At the GW (G0W0@PBE) level, tetragonal zirconium(IV) oxide [P4$_{2}$/nmc] (uniaxial strain ∥ [110]: +1.2%) shows a calculated band gap of 5.4 eV. Experimentally, unstrained ZrO2 (tetragonal, P42/nmc) has a band gap of 5.8 eV.

At the DFT (PBE) level, PdAgCuIn [P3m1] shows a calculated band gap of 0.0 eV.

According to HSE06@PBE, In3AlN4 [Pm] (-0.75% uniaxial strain along [010]) has a calculated band gap of 1.2 eV.

According to WC, an atomically thin sheet of niobium(IV) selenide (in-plane strain: +1.2%, biaxial) has a calculated band gap of 0.0 eV.

At the DFT (PBEsol) level, tetragonal ordered Mg$_{0.5}$Zn$_{0.5}$O [P4/mmm] shows a calculated band gap of 0.0 eV. When Mg0.5Zn0.5O (alloy) is measured, the band gap is 4.5 eV (film, metastable solid solution).

At the HSE03 level, perovskite sodium metaantimonate (Pna2_1 starting structure) shows a calculated band gap of 2.7 eV. Experiment gives NaSbO3 (ilmenite, R-3) a band gap of 3.6 eV.

At the rVV10 level, monoclinic ordered GeS$_{0.5}$Se$_{0.5}$ [P2$_{1}$/m] shows a calculated band gap of 1.1 eV. Experimentally, GeS0.5Se0.5 (alloy, Pnma) has a band gap of 1.38 eV (polarised absorption and photoreflectance).

At the DFT (PBEsol) level, orthorhombic iron monoboride [Pnma] shows a calculated band gap of 0.0 eV. Experiment gives FeB (Pnma) a band gap of 0 eV (a metal, no gap).

According to HSE06@PBE, orthorhombic ordered GaP$_{0.75}$As$_{0.25}$ [Amm2] has a calculated band gap of 2.0 eV. When GaP0.75As0.25 (alloy, F-43m) is measured, the band gap is 2.12 eV (300 K, indirect, single-crystal epitaxial film, optical measurement).

According to MS2, Li2ZrN2 [P-3m1] has a calculated band gap of 2.0 eV.

According to PBE0@PBE, Pb2SeTe [R-3m] (at 2 GPa) has a calculated band gap of 1.2 eV. As measured, PbSe0.5Te0.5 (alloy, Fm-3m) at ambient pressure has a band gap of 0.3 eV (300 K, optical gap).

At the HSE06@PBE level, cubic Sn$_{2}$BiTaO$_{6}$ [Fm$\bar{3}$m] (with the lattice vectors of Pb$_{2}$BiTaO$_{6}$) shows a calculated band gap of 1.4 eV.

At the PBE0@PBE level, rhombohedral ordered CdS$_{0.5}$Se$_{0.5}$ [R3m] shows a calculated band gap of 2.2 eV.

According to r2SCAN meta-GGA, Ag2 Mo1 O6 Ti1 [P4/mmm, no. 123] has a calculated band gap of 0.0 eV.

According to DFT (PBE), tetragonal Ba$_{2}$ZrTiO$_{6}$ [P4/mmm] has a calculated band gap of 1.7 eV. Measurements on Ba2ZrTiO6 (alloy, Pm-3m) find a band gap of 3.3 eV (diffuse reflectance).

According to HSE06@PBE, monoclinic Li$_{4}$H$_{3}$O$_{3}$I [P2$_{1}$/m] (with the lattice vectors of Li$_{4}$H$_{3}$O$_{3}$Br) has a calculated band gap of 5.8 eV.

According to HSE03, monoclinic bismuth sulphide [C2/m] has a calculated band gap of 1.5 eV. In the lab, Bi2S3 (Pnma) shows a band gap of 1.3 eV (direct).

According to PBEsol+U, cubic neodymium monosulfide [Fm$\bar{3}$m] (uniaxial strain ∥ [001]: -2.4%) has a calculated band gap of 0.0 eV. When unstrained NdS (NaCl type, Fm-3m) is measured, the band gap is 0 eV (a metal, no gap).

At the GFN1-xTB (tight binding) level, trigonal MoSSe [P3m1] (remark: doubtful: it relaxed to a cell whose proportions differ from the given one's by over 8%) shows a calculated band gap of 0.1 eV. Measurements on MoSSe (P3m1) find a band gap of 1.96 eV (film, 1 layer, 13 K, scanning tunnelling spectroscopy).

At the revPBE level, orthorhombic Ca$_{3}$Zn$_{4}$P$_{4}$ [Immm] (with the lattice vectors of Ca$_{3}$Zn$_{4}$As$_{4}$) shows a calculated band gap of 0.0 eV.

At the DFT (PBEsol) level, orthorhombic ordered Si$_{0.5}$Sn$_{0.5}$ [Fmmm] ((010) biaxial strain, ε = -1.2%) shows a calculated band gap of 0.0 eV.

At the DFT (PBE) level, MoP [P63/mmc] (+3% uniaxial strain along [1-100], other dimensions held) shows a calculated band gap of 0.0 eV. Measurements on unstrained MoP (P-6m2) find a band gap of 0 eV (a metal, no gap).

According to DFT (PBEsol), orthorhombic NiPdGe$_{2}$ [Pmn2$_{1}$] (-4.5% biaxial strain in (001), no Poisson relaxation) has a calculated band gap of 0.0 eV.

At the HSE06 hybrid DFT level, hexagonal Na3Sb [P63/mmc] (-1.5% biaxial strain in the (0001) plane) shows a calculated band gap of 1.1 eV. Measurements on Na3Sb (hexagonal, P63/mmc) find a band gap of 1.1 eV (n-type photocathode).

According to r²SCAN+rVV10, trigonal NbWSe$_{4}$ [P$\bar{3}$m1] has a calculated band gap of 0.0 eV.

According to r²SCANh, LuScTa2O8 [P2] (-1.5% biaxial strain in the (001) plane) has a calculated band gap of 5.6 eV.

According to r2SCAN meta-GGA, TiTaRuCo5 [Pmm2] has a calculated band gap of 0.0 eV.

At the GW (G0W0@PBE) level, Ga4SeS3 [P3m1] (+1.5% biaxial strain in the (0001) plane) shows a calculated band gap of 2.0 eV.

At the PBE0@PBE level, orthorhombic ordered Sn$_{0.5}$Ge$_{0.5}$O$_{2}$ [Pnc2] ((001) biaxial strain, ε = +1.5%) shows a calculated band gap of 3.6 eV.

At the r2SCAN meta-GGA level, SrRuO3 [I4/mcm] (-2.4% uniaxial strain along [100]) shows a calculated band gap of 0.0 eV. In experiments on unstrained SrRuO3 (phase not stated), the band gap is 0 eV (metallic, no gap).

According to GW (G0W0@LDA), hexagonal ordered Mo$_{0.5}$W$_{0.5}$S$_{2}$ [P$\bar{6}$m2] ((0001) biaxial strain, ε = +0.5%) has a calculated band gap of 1.2 eV. In the lab, unstrained Mo0.5W0.5S2 (alloy, P63/mmc) shows a band gap of 1.4 eV (photoluminescence at ambient conditions).

According to optB88-vdW, monoclinic CaScBiTe$_{2}$Se$_{2}$ [P2/m] has a calculated band gap of 0.7 eV.